Computed values

Task: estimate the evGW0 from r2SCAN result for KNH2 in P21/m.
Answer: minimum direct band gap (evGW0) 5.43 eV

Task: estimate the evGW0 from r2SCAN result for anti-CdCl2-type Cs2O in R-3m.
Answer: minimum direct band gap (evGW0) 2.64 eV
In the lab, it shows a smallest direct gap of 2.2 eV (powder, 4.2 K, optical absorption).

Task: estimate the evGW0 from PBE result for Mg2ZrBr6 in P3m1.
Answer: minimum direct band gap (evGW0) 1.87 eV

Q: What does evGW0 from r2SCAN give for hexagonal Na₃P?
A: The minimum direct band gap (evGW0) is 1.78 eV.